Calculated properties

r²SCAN run on dicopper sulfide (Cu2S), (001) surface slab, t ≈ 8 Å, outermost Cu atoms replaced with Li finished: CBM depth below vacuum = 2.39 eV
HSE06 run on ScPdSb, (110) surface slab, slab thickness of about 9 Å, surface indexed in the ordered cell finished: CBM depth below vacuum = 3.51 eV
PBEsol run on lithium metagermanate (Li2GeO3) [Cmc21, No. 36], (100)-oriented surface, t_film = 14.4 Å finished: VBM depth below vacuum = 6.21 eV
PBEsol run on Cr3Si-type Zr3Hg finished: a-axis lattice constant = 5.518 Å [measured: a = 5.558 Å (cubic, X-ray diffraction)]
SCAN run on Ga2TeS [R3m, No. 160], atomically thin sheet, 1L nanosheet finished: calculated VBM–CBM gap = 1.30 eV
optB88-vdW run on Ti2Rh5Cu2Al5 [P4mm, No. 99] (remark: doubtful) finished: highest spin moment of any atom = 0.156 μB
Stillinger-Weber (force field) run on Hg4ZnS5 [R3m, No. 160] (remark: without LO-TO splitting) finished: top zone-centre optical mode = 442 cm^-1
PBE run on Sr3GaN3 [P63/m], (0001) surface, 10.7 Å film (remark: doubtful: it includes the strain energy of another functional's geometry) finished: surface energy γ = 0.47 J/m^2
PBEsol run on caesium calcium hydride (CsCaH3) [R-3m, No. 166], Na_Ca, -1% biaxial strain in the (111) plane (indexed on the ordered cell), 1 in 7 (remark: doubtful: it includes the strain energy of another functional's geometry) finished: substitution energy = 3.79 eV
PBE+D3(BJ) run on cadmium dichloride (CdCl2) [R-3m, No. 166] (remark: doubtful) finished: direction-averaged hole mass mh (harmonic mean) = 1.353 m₀
GFN1-xTB (tight binding) run on W3MoS8 [Pmm2, No. 25], neutral Li_i, 24-atom supercell finished: calculated largest eigenvalue gap in the neighborhood of the Fermi level = 0.560 eV, calculated E_LUMO − E_HOMO = 0.000 eV [measured: Mo0.25W0.75S2 (alloy, P63/mmc): optical gap 1.9 eV (1 layer, reflectance contrast at room temperature)]
r²SCAN run on scandium diboride (ScB2), (11-20) surface slab, with a thickness of about 11 Å finished: density of electronic states g(E) within roughly 0.2 eV on either side of the Fermi level = 0.340 states/eV per atom
LDA run on indium monoantimonide (InSb), neutral H_i, 32-atom supercell finished: calculated E_LUMO − E_HOMO = 0.000 eV
LDA run on Ta3CN2 [Cm], O substituting for N (site 1 of 2), 1 in 12 finished: density of electronic states g(E) within roughly 0.4 eV on either side of the Fermi level = 0.366 states/eV per atom
r²SCAN run on Ti2WMoS8 [P3m1, No. 156], Cl_S (site 5 of 8), 1 out of 24 (remark: doubtful) finished: density of electronic states g(E) within roughly 0.4 eV on either side of the Fermi level = 0.184 states/eV per atom
PBEsol run on BeOs2Si, (110) surface slab, ~8 Å thick, indexed on the ordered crystal's axes, outermost Be replaced by Ge finished: ⟨dNN⟩ = 2.448 Å, thickness between the outermost atoms = 7.111 Å, nearest-neighbor distance between a substituted site and the rest of the film = 2.543 Å
r²SCAN run on Rh3Pb2Se2 [R-3m] finished: a-axis lattice constant = 5.774 Å, c-axis lattice parameter = 14.62 Å [measured: a = 5.721 Å (293 K, X-ray diffraction)]
MEAM (force field) run on PtCu5 [Cmmm, No. 65] finished: polycrystalline shear modulus in the Voigt-Reuss-Hill approximation = 47.50 GPa, Hill-averaged Young's modulus = 129.1 GPa, polycrystalline Poisson's ratio ν (Hill average) = 0.359, longitudinal sound velocity vl (polycrystalline) = 4.346 km s⁻¹, speed of sound (shear waves, polycrystal) = 2.037 km s⁻¹, elastic-constant Debye temperature TD = 295.0 K
PET-MAD-S 1.6 (machine-learned potential) run on Ga5AsSb4 [I-4m2, No. 119] finished: polycrystalline shear modulus in the Voigt-Reuss-Hill approximation = 32.26 GPa, Hill-averaged Young's modulus = 80.16 GPa, elastic constant C11 = 100.2 GPa, elastic constant C12 = 18.11 GPa, elastic constant C13 = 37.03 GPa, elastic constant C33 = 81.61 GPa
r²SCAN run on Mg4Zn3O7 [C2/m, No. 12] finished: enthalpy of formation = -2.36 eV per atom
PBEsol run on FeCo2Ni [I-4m2], (100) surface, 7.0 Å film finished: ⟨dNN⟩ = 2.401 Å, slab thickness between the outermost nuclei = 5.191 Å, minimum nearest-neighbour distance = 2.388 Å
optB88-vdW run on In4Ga4SbAs3Bi4 [R3m, No. 160] (remark: doubtful: it includes the strain energy of another functional's geometry) finished: enthalpy of formation = -0.02 eV per atom
MACE-MPA-0 (machine-learned potential) run on Ni2GeSi [P21] finished: polycrystalline shear modulus in the Voigt-Reuss-Hill approximation = 44.58 GPa, Hill-averaged Young's modulus = 122.2 GPa
rSCAN run on Sb2Cl3I3 [P31m, No. 157], atomically thin sheet, 1L nanosheet (remark: doubtful) finished: CBM depth below vacuum = 4.51 eV
WC run on GeSi2O6 [C2/c, No. 15] (remark: doubtful: it includes the strain energy of another functional's geometry) finished: enthalpy of formation = -2.35 eV per atom
r²SCAN run on InAl4P3As2 [Cm, No. 8], (010)-oriented surface, t_film = 8.0 Å finished: CBM depth below vacuum = 4.12 eV
PBEsol run on ZnCd5Te6 [P31m, No. 157], neutral Zn_Cd (site 2 of 2), pure-element reservoirs, 36-atom supercell finished: energy of formation = 0.08 eV
PET-OMat-S (machine-learned potential) run on Pt3NiAl4 [R3], neutral Ni vacancy, 32-atom cell, from the pure elements finished: energy of formation = 1.20 eV
PBEsol run on SnGe [Fmmm, No. 69] finished: density of electronic states g(E) within roughly 0.2 eV on either side of the Fermi level = 0.383 states/eV per atom, ⟨vF⟩ = 9.089 10⁵ m/s
r²SCAN run on MgHgSe2 [Cm, No. 8], neutral V_Hg, 36-atom supercell under +2% (10-10) biaxial strain ({211} of the parent cubic lattice), pure-element chemical potentials (remark: doubtful: it includes the strain energy of another functional's geometry) finished: energy of formation = 2.32 eV
LDA run on BiYO2Te [I4mm, No. 107], neutral V_Y, 25-atom supercell (remark: doubtful) finished: total magnetization of the cell = 0.156 μB, highest spin moment of any atom = 0.023 μB
PW91 run on Pb3Se2Te [Immm, No. 71], (100)-oriented surface, t_film = 4.5 Å (remark: doubtful: it includes the strain energy of another functional's geometry) finished: surface energy γ = 0.24 J/m^2